Computed values

| compound | space group | system | measured | functional | remark | result |
|---|---|---|---|---|---|---|
| Co2NiAg | P4mm, No. 99 | (110) surface plane, t_film = 3.7 Å | - | AM05 | - | N(E) within ~0.2 eV of E_F 1.210 states/eV per atom; spin polarisation of the electronic states near the Fermi level -67.22 %; largest local magnetic moment (spin contribution) 1.836 μB |
| Hf2Nb2TiC5 | R3m, No. 160 | substitutional tantalum on the titanium site (TaTi), substitution level 1/4 | - | PBEsol | - | N(E) within ~0.4 eV of E_F 0.286 states/eV per atom |
| Ge3Si | P21/m | (110) surface, 10.1 Å film, hydrogen-capped | - | LDA | doubtful: it includes the strain energy of another functional's geometry | γ (relative to bulk and molecular H2) 0.291 J/m2 |
| BaH4O2Br2 | C2/c, No. 15 | neutral oxygen-site vacancy (VO), 36-site supercell, all Δμ = 0 relative to the elemental phases | - | HSE06 | - | energy of formation 3.46 eV |
| chalcopyrite zinc tin diarsenide | - | substitutional copper on the zinc site (CuZn), substitution level 1/8 | undoped ZnSnAs2 (I-42d): band gap 0.67 eV | HSE06 | - | theoretical max. energy gap near E_F 0.556 eV; theoretical occupied-unoccupied gap 0.000 eV |
| CaYRh2 | P4/mmm | (110) surface, 7.1 Å film | - | LDA | - | work function 3.29 eV |
| VNi2Si3 | P-4m2, No. 115 | substitutional bismuth on the silicon site (Bi_Si) (site 1 of 3), 8.33% Bi substitution | - | HSE06 | doubtful | net magnetic moment of the simulation cell (spin only) 7.379 μB; largest local magnetic moment (spin contribution) 1.687 μB |
| Fe4Cu2Al3Ga3 | I4/mmm, No. 139 | - | - | BEEF-vdW | - | magnetic moment per atom 0.00 Bohr magnetons per atom |
| ZrNbTe4 | C2/m, No. 12 | - | - | v2-sregTM | - | N(E) within ~0.2 eV of E_F 0.564 states/eV per atom |
| Y2Pt3AlSi4 | P-4m2 | neutral N interstitial, 30-atom cell, from the pure elements | - | r²SCAN-L | doubtful: it includes the strain energy of another functional's geometry | energy of formation 0.25 eV |
| Ru2CoNiGe4 | Cm, No. 8 | (010) surface plane, t_film = 3.7 Å | - | HSE06 | - | N(E) within ~0.2 eV of E_F 0.562 states/eV per atom |
| Sr2Co2O5 | Cm, No. 8 | substitutional manganese on the cobalt site (MnCo) (site 1 of 2), substitution level 1/8 | - | r2SCAN | - | N(E) within ~0.4 eV of E_F 0.183 states/eV per atom; spin polarisation of the electronic states near the Fermi level -28.68 %; net magnetic moment of the simulation cell (spin only) 27.86 μB; largest local magnetic moment (spin contribution) 2.811 μB |
| PtAl3 | Pnma, No. 62 | (100) surface plane, t_film = 3.4 Å | - | HSE12s | - | N(E) within ~0.2 eV of E_F 0.391 states/eV per atom |
| RbBaHgBi | F-43m | (110) surface, 8.9 Å film | - | PBEsol | - | E_vac − E_CBM 2.53 eV |
| FeCoAl2 | Fm-3m | (110) surface, 10.0 Å film | - | MS1 | doubtful | work function 4.56 eV |
| Pt6Te7I | Pm | middle pair | - | r2SCAN | - | N(E) within ~0.4 eV of E_F 0.399 states/eV per atom; defect pairing energy (negative when pairing is favourable) 0.001 eV |
| Ni5Ge | Cmmm, No. 65 | (100) surface plane, t_film = 3.5 Å | - | PBEsol | - | magnetic moment per atom 0.23 Bohr magnetons per atom |
| awaruite (FeNi3) | - | - | - | MACE-MPA-0 (machine-learned potential) | doubtful: the cell and its end members may not have kept one structure | mixing enthalpy (reference states: Ni and Fe, both in space group Fm-3m) -119.5 meV atom⁻¹ |
| Nb9Te16Se2 | P1, No. 1 | dopants close together | - | HSE12 | - | N(E) within ~0.4 eV of E_F 0.310 states/eV per atom |
| AgCNS | Pnnm, No. 58 | substitutional selenium on the sulfur site (SeS), 6.25% Se substitution | AgCNS (C2/c): band gap 3.4 eV (powder, nanostructure, diffuse reflectance) | RS-DDH | - | theoretical max. energy gap near E_F 4.438 eV; theoretical occupied-unoccupied gap 4.438 eV |
| Cs2SrZn2Se4 | C2/m, No. 12 | (010) surface plane, t_film = 8.4 Å | - | WC | doubtful: it includes the strain energy of another functional's geometry | specific surface energy 0.42 J/m2 |
| H2MnP2O7 | C2/c, No. 15 | substitutional arsenic on the phosphorus site (AsP), substitution level 1/8 | - | HSE06 | - | theoretical max. energy gap near E_F 4.885 eV; theoretical occupied-unoccupied gap 4.885 eV; net magnetic moment of the simulation cell (spin only) 20 μB; largest local magnetic moment (spin contribution) 4.409 μB |
| BaPbI | - | neutral iodine-site vacancy (VI) in a sheet, 24-site supercell, all Δμ = 0 relative to the elemental phases | - | PBEsol | doubtful | energy of formation 2.85 eV |
| Rb5Cl4I | I4/mmm, No. 139 | - | - | r2SCAN | - | conduction-band effective mass 0.43 m0 |
| HfSn3S2Se6 | P2/m, No. 10 | substitutional phosphorus on the sulfur site (PS), substitution level 1/4 | - | MS-B86bl | doubtful: it includes the strain energy of another functional's geometry | substitution energy E_sub 1.94 eV |
| Zr5C2N3 | I4/mmm, No. 139 | (110) surface plane, t_film = 9.2 Å | - | SOGGA | doubtful: it includes the strain energy of another functional's geometry | specific surface energy 1.70 J/m2 |
| Nb2IrSi2 | C2/m | neutral H interstitial, 30-atom cell | - | r2SCAN | - | N(E) within ~0.4 eV of E_F 0.428 states/eV per atom |
| TiCuAl | P-6m2, No. 187 | (11-20) surface plane, t_film = 4.2 Å | - | HSEsol | - | work function 4.32 eV |
| MgPd2Ag6 | C2/m | (001) surface, 12.0 Å film | - | BLYP | doubtful: it includes the strain energy of another functional's geometry | specific surface energy 0.60 J/m2 |
| YSiO | R-3m, No. 166 | neutral oxygen-site vacancy (VO), simulation box of 24 atoms | - | r2SCAN | - | average outward displacement of the defect's nearest neighbors 0.072 Å; displacement d_max of the most displaced host atom 0.074 Å |
| Pt3TeS3Se2 | P3m1, No. 156 | - | - | LDA | - | N(E) within ~0.4 eV of E_F 0.246 states/eV per atom |
| In3AlP2As2 | Fmm2, No. 42 | - | - | HSE06 | - | Θ_D (elastic) 310.7 K |